* BaMn2As2 (space group I4/mmm), (110)-plane biaxial strain: +3%: DFT (PBEsol) lattice parameter a 4.030 Å, lattice parameter c 13.41 Å, theoretical density 6.061 g/cm3, average distance from each atom to its closest neighbor 2.652 Å, distance from arsenic to the closest atom in its first coordination shell 2.468 Å, first-shell As bond distance (max.) 2.468 Å; vs measured: unstrained BaMn2As2 (tetragonal ThCr2Si2-type, I4/mmm): a = 4.169, c = 13.473 Å (single crystal, 293 K, single-crystal x-ray diffraction)
* TaNb2VO10 (space group P-4), -2.4% biaxial strain in the (001) plane: DFT (PBEsol) lattice parameter a 6.673 Å, lattice parameter c 4.106 Å, theoretical density 5.247 g/cm3, average distance from each atom to its closest neighbor 1.772 Å, distance from vanadium to the closest atom in its first coordination shell 1.714 Å, first-shell V bond distance (max.) 1.714 Å
* Ge3SeTe2 (space group C2/m), at 1 GPa: DFT (r2SCAN) lattice parameter a 7.131 Å, b-axis lattice constant 12.36 Å, lattice parameter c 7.121 Å, theoretical density 6.199 g/cm3, average distance from each atom to its closest neighbor 2.867 Å, distance from selenium to the closest atom in its first coordination shell 2.832 Å
* TiVGa5 (space group Pmc21), +1% biaxial strain in the (010) plane: DFT (r2SCAN) lattice parameter a 2.749 Å, b-axis lattice constant 8.946 Å, lattice parameter c 9.090 Å, theoretical density 6.647 g/cm3, average distance from each atom to its closest neighbor 2.670 Å, distance from vanadium to the closest atom in its first coordination shell 2.648 Å
* PdNiGeSi (space group Pmn21): DFT (PBE) lattice parameter a 3.414 Å, b-axis lattice constant 5.612 Å, lattice parameter c 6.043 Å, theoretical density 7.625 g/cm3, average distance from each atom to its closest neighbor 2.394 Å
* BaFeC2O6 (space group R-3c): PBE+U lattice parameter a 5.120 Å, lattice parameter c 34.68 Å
* Co3NiSi8 (space group R-3m), -2% biaxial strain in the (0001) plane: DFT (PBEsol) lattice parameter a 3.686 Å, lattice parameter c 37.53 Å, theoretical density 5.190 g/cm3, average distance from each atom to its closest neighbor 2.272 Å, distance from silicon to the closest atom in its first coordination shell 2.255 Å, first-shell Si bond distance (max.) 2.658 Å
* HfTiMo2Si8 (space group Pm), (100)-plane biaxial strain: -1.6%: DFT (r2SCAN) lattice parameter a 7.176 Å, b-axis lattice constant 3.472 Å, lattice parameter c 7.165 Å, theoretical density 6.132 g/cm3, average distance from each atom to its closest neighbor 2.481 Å, distance from titanium to the closest atom in its first coordination shell 2.543 Å
* HfZr4NbN6 (space group Cm): DFT (r2SCAN) lattice parameter a 16.66 Å, b-axis lattice constant 3.214 Å, lattice parameter c 5.582 Å, theoretical density 8.487 g/cm3, average distance from each atom to its closest neighbor 2.248 Å, conventional-cell β 109.5 deg
* CrAsPO7 (space group P21): PBE+U lattice parameter a 4.883 Å, b-axis lattice constant 8.161 Å, lattice parameter c 7.114 Å, conventional-cell β 104.9 deg
* ordered Nb1.5Ta1.5Al (space group R32): DFT (PBEsol) (remark: doubtful) lattice parameter a 7.291 Å, lattice parameter c 8.882 Å
* Hf3NbN4 (space group C2/m): DFT (PBEsol) lattice parameter a 10.45 Å, b-axis lattice constant 3.153 Å, lattice parameter c 5.517 Å, theoretical density 12.72 g/cm3, average distance from each atom to its closest neighbor 2.213 Å, conventional-cell β 100.4 deg